r2SCAN run on Sc11Mg9Ni4 (Cmmm, no. 65) finished: magnetic moment = 0.00 μB/atom
r2SCAN run on Ba6RhAg3 (P21/c) finished: magnetic moment = 0.04 μB/atom
r²SCAN+rVV10 run on Cs2Cu2AuI6 (C2/m, no. 12) finished: magnetic moment = 0.00 μB/atom
r2SCAN run on Sr8NiMn2N8 (C2/m, no. 12) finished: magnetic moment = 0.11 μB/atom
r²SCAN+U+rVV10 run on C12H18Mn3N4O18 (P-1) finished: magnetic moment = 0.09 μB/atom
r2SCAN run on CeRhSi2 (Cmcm, no. 63) finished: magnetic moment = 0.00 μB/atom
r2SCAN run on InIr2O6 (P21/m, no. 11) finished: magnetic moment = 0.00 μB/atom
r²SCAN+U+rVV10 run on RbV3Cl12 (P-3, no. 147) finished: magnetic moment = 0.25 μB/atom
r2SCAN run on Na2MnIr2S6 (C2/m, no. 12) finished: magnetic moment = 0.00 μB/atom
r2SCAN run on V3Rh5 (Cmmm) finished: magnetic moment = 0.00 μB/atom
r²SCAN+U run on CsPuTaO6 (Imma, no. 74) finished: magnetic moment = 0.00 μB/atom
r²SCAN+rVV10 run on NiTh6Cl15 (Im-3m, no. 229) finished: magnetic moment = 0.05 μB/atom
r2SCAN run on Hf2Co3Zn (R-3m, no. 166) finished: magnetic moment = 0.55 μB/atom
r²SCAN+rVV10 run on AgPb5Br12 (C2/m) finished: magnetic moment = 0.00 μB/atom
r2SCAN run on Cr3RuIr4 (Pmma, no. 51) finished: magnetic moment = 0.00 μB/atom
r²SCAN+U run on AuIn2PuO8 (C2/m, no. 12) finished: magnetic moment = 0.00 μB/atom
r2SCAN run on VFeAu (I4mm, no. 107) finished: magnetic moment = 0.24 μB/atom
r²SCAN+U run on CdCoP4O12 (C2/c, no. 15) finished: magnetic moment = 0.00 μB/atom
r²SCAN+rVV10 run on PuICl (P3m1) finished: magnetic moment = 2.00 μB/atom
r²SCAN+U+rVV10 run on InCrBr4 (Cccm, no. 66) finished: magnetic moment = 0.65 μB/atom
r2SCAN run on TaCo3 (R-3m, no. 166) finished: magnetic moment = 0.47 μB/atom
r2SCAN run on Ta4MoFe3 (Pmmm) finished: magnetic moment = 0.00 μB/atom
r2SCAN run on NbMoMn4 (F-43m, no. 216) finished: magnetic moment = 0.00 μB/atom
r2SCAN run on RbNiRhS3 (P21/m, no. 11) finished: magnetic moment = 0.00 μB/atom
r2SCAN run on MnRhTe (F-43m, no. 216) finished: magnetic moment = 1.37 μB/atom
r2SCAN run on Ti7V6 (R-3m, no. 166) finished: magnetic moment = 0.33 μB/atom
r2SCAN run on Y5AlSn2 (I4/mcm, no. 140) finished: magnetic moment = 0.02 μB/atom
r²SCAN+U run on NaTi8O13 (P1, no. 1) finished: magnetic moment = 0.00 μB/atom
r2SCAN run on NbFeGa (Imma, no. 74) finished: magnetic moment = 0.78 μB/atom
r2SCAN run on RuBe2 (P63/mmc) finished: magnetic moment = 0.11 μB/atom
r²SCAN+rVV10 run on Rb2U2ZrS6 (C2/m, no. 12) finished: magnetic moment = 0.55 μB/atom
r2SCAN run on hexagonal MnPtGa (P63/mmc) finished: magnetic moment = 1.36 μB/atom [lab value: saturation moment per atom 0.8767 μB (Ni2In type, powder, 4 K, VSM magnetometry)]